The point defect As_{N} (next to 2 Ge) in Y2ZnGeN4 (Pm, no. 6) (substitution level 1/16) was studied in DFT (r2SCAN), where its a-axis lattice constant equals 5.404 Å, its b-axis length equals 3.519 Å, its lattice parameter c equals 6.769 Å, its doped-site bond distance d_avg, averaged over the 2 nearest neighbours equals 2.567 Å and its relative change in volume per atom equals 2.638 %.
LaPt4Zn (Cmmm) was studied in DFT (r2SCAN), where its a-axis lattice constant equals 5.541 Å, its b-axis length equals 8.935 Å and its lattice parameter c equals 4.433 Å.
P substituting for O (site 1 of 6) in Zn2BiVO6 (P-1) (1 in 24) was studied in hybrid DFT (HSE06), where its a-axis lattice constant equals 5.888 Å, its b-axis length equals 6.845 Å, its lattice parameter c equals 7.206 Å, its avg. dopant–NN distance equals 2.240 Å and its relative change in volume per atom equals 4.953 %.
The point defect C_{B} in YPt6B2 (P-31m, no. 162) (substitution level 1/6) was studied in DFT (r2SCAN), where its a-axis lattice constant equals 5.550 Å, its lattice parameter c equals 5.508 Å, its doped-site bond distance d_avg, averaged over the 6 nearest neighbours equals 2.107 Å and its relative change in volume per atom equals -0.180 %.
Within hybrid DFT (HSE06), CuBC4N4 (copper(I) tetracyanoborate) (P-43m, no. 215) is found to have an a-axis lattice constant of 5.438 Å. When CuBC4N4 (P-43m) is measured, a = 5.431 Å (X-ray diffraction).
Within hybrid DFT (HSE06), the point defect C_{N} (next to 2 Al and 2 Sc) in ordered Sc0.625Al0.375N (P-4, no. 81) (substitution level 1/16) is found to have an a-axis lattice constant of 4.719 Å, a lattice parameter c of 9.281 Å, a doped-site bond distance d_avg, averaged over the 4 nearest neighbours of 2.092 Å and a relative change in volume per atom of 0.992 %.
The point defect Mn_{Si} in thortveitite (scandium disilicate) (substitution level 1/6) was studied in DFT (r2SCAN), where its a-axis lattice constant equals 6.446 Å, its b-axis length equals 8.556 Å, its lattice parameter c equals 4.790 Å, its doped-site bond distance d_avg, averaged over the 4 nearest neighbours equals 1.777 Å and its relative change in volume per atom equals 1.501 %.
Within DFT (r2SCAN), Ti2Fe3Sb2 (R3m, no. 160) is found to have an a-axis lattice constant of 4.189 Å, a lattice parameter c of 20.37 Å, a theoretical density of 8.156 g/cc, a mean nearest-neighbor separation of 2.537 Å and a minimum interatomic distance of 2.511 Å.
Within DFT-PBEsol, the point defect La_{Sr} in Sr2PtNiO6 (R-3, no. 148) (substitution level 1/6) is found to have an a-axis lattice constant of 5.564 Å, a lattice parameter c of 13.02 Å, a doped-site bond distance d_avg, averaged over the 9 nearest neighbours of 2.549 Å and a relative change in volume per atom of 0.602 %.
An atomically thin sheet of BSe (boron monoselenide) was studied in DFT (r2SCAN), where its a-axis lattice constant equals 3.261 Å and its vertical distance between the top and bottom atoms equals 3.523 Å.
A15 trivanadium silicide (Pm-3n, no. 223) was studied in DFT (r2SCAN), where its a-axis lattice constant equals 4.678 Å. Experiment gives it a = 4.71 Å.
Within DFT (r2SCAN), PdCu3N (Pm-3m) is found to have an a-axis lattice constant of 3.844 Å.
The point defect Au_{Mg} (site 2 of 3) in Mg3MoO6 (R3, no. 146) (doped with 16.7% gold) was studied in DFT (r2SCAN), where its a-axis lattice constant equals 5.170 Å, its lattice parameter c equals 14.17 Å, its doped-site bond distance d_avg, averaged over the 6 nearest neighbours equals 2.302 Å and its relative change in volume per atom equals 5.439 %.
The point defect Sc_{Mo} (site 2 of 3) in MoTe2 (molybdenum ditelluride) (P-6m2, no. 187) (substitution level 1/12) was studied in r2SCAN+rVV10, where its a-axis lattice constant equals 3.580 Å, its lattice parameter c equals 28.54 Å, its doped-site bond distance d_avg, averaged over the 6 nearest neighbours equals 2.844 Å and its relative change in volume per atom equals 1.266 %.
antiferroelectric sodium cyanide was studied in DFT (r2SCAN), where its a-axis lattice constant equals 3.604 Å, its b-axis length equals 5.397 Å and its lattice parameter c equals 4.851 Å. In the lab, it shows a = 3.63 Å (neutron diffraction, on the paper's own axes).
Within DFT (r2SCAN), the point defect Ge_{Si} in Li4Pt3Si (R32, no. 155) (substitution level 1/4) is found to have an a-axis lattice constant of 6.945 Å, a lattice parameter c of 16.36 Å, a doped-site bond distance d_avg, averaged over the 10 nearest neighbours of 2.602 Å and a relative change in volume per atom of 0.882 %.